{"formula": "VReSi4", "sg": "P4/mmm", "xc": "DFT-PBEsol", "net moment [μB/atom]": 0.00}
{"formula": "monoclinic CrSrO4", "observed": "volume = 14.26 Å³/atom (diffraction)", "xc": "r²SCAN+rVV10", "volume [Å³/atom]": 14.0}
{"formula": "BaLaNi2N2", "sg": "Pmc21", "xc": "DFT-r2SCAN", "density [g/cm³]": 6.49, "energy above competing phases [meV/atom]": 86, "cohesive energy [eV/atom]": 4.87, "states at Fermi level [per eV per atom]": 0.43}
{"formula": "Sn2Ir2Ba", "sg": "I4/mmm, no. 139", "case": "(103) surface", "xc": "DFT-r2SCAN", "surface energy [J/m2]": 0.82}
{"formula": "threefold-coordinated oxygen vacancy in HfO2 at Δμ(O) = −2.1 eV", "xc": "r²SCAN (Freysoldt)", "remark": "Fermi level 2 eV below the conduction edge", "formation energy [eV]": 3.77}
{"formula": "ZnBaRb2F6", "sg": "P2_1, no. 4", "xc": "DFT-r2SCAN", "energy of formation [eV/atom]": -3.19}
{"formula": "PdCaSb", "sg": "F-43m, no. 216", "case": "(100) surface", "xc": "DFT-r2SCAN", "surface energy [J/m2]": 0.76}
{"formula": "Zr3PtPb4O12", "sg": "R3c, no. 161", "xc": "DFT-r2SCAN", "calculated band gap [eV]": 2.30}
{"formula": "layer of sphalerite-structure BP 20 micrometres thick containing 2 × 10¹⁵ dopants per cubic centimetre", "xc": "PBE bands corrected to HSE06 with PBE electron-phonon scattering, in an energy-diffusion equation", "field at which electrons ionise 10⁴ times per cm [MV/cm]": 0.963}
{"formula": "ThZnTeO6", "sg": "P312, no. 149", "xc": "r²SCAN+rVV10, averaged at 300 K", "mean hole mass [mₑ]": 3.52}
{"formula": "BiLiO2", "sg": "P-3m1, no. 164", "case": "(0001) surface", "xc": "HSE06, with the vacuum from r²SCAN+rVV10", "ionisation energy by HSE06 [eV]": 6.74, "electron affinity by HSE06 [eV]": 4.59}
{"formula": "ThS", "sg": "Fm-3m, no. 225", "observed": "density = 9.51 g/cm³ (NaCl type, X-ray density, X-ray diffraction), cohesive energy = 6.55 eV per atom (heat of atomization)", "xc": "DFT-r2SCAN", "density [g/cm³]": 9.36, "energy above competing phases [meV/atom]": -126, "cohesive energy [eV/atom]": 6.49, "states at Fermi level [per eV per atom]": 0.63}
{"formula": "Pd(100)|NiO|MgO at +1.45% strain", "xc": "PBE+U", "work function [eV]": 3.38, "ordering energy [meV]": 78.6, "film's stress [N/m]": -9.32, "work of separation [J/m²]": 0.804}
{"formula": "BiTlO2", "sg": "P2_1/m, no. 11", "xc": "r²SCAN+rVV10", "volume [Å³/atom]": 20.0}
{"formula": "tetragonal TiPbO3", "case": "Al_{Ti}", "xc": "r²SCAN, against HSE06's band edges", "defect's donor level, below the conduction-band bottom [eV]": 3.06, "defect's acceptor level, above the valence-band top [eV]": 0.01, "defect's deepest level, from the nearer band edge [eV]": 0.01}
{"formula": "GaBa2SbO6", "sg": "Fm-3m, no. 225", "xc": "DFT-r2SCAN", "net moment [μB/atom]": 0.00}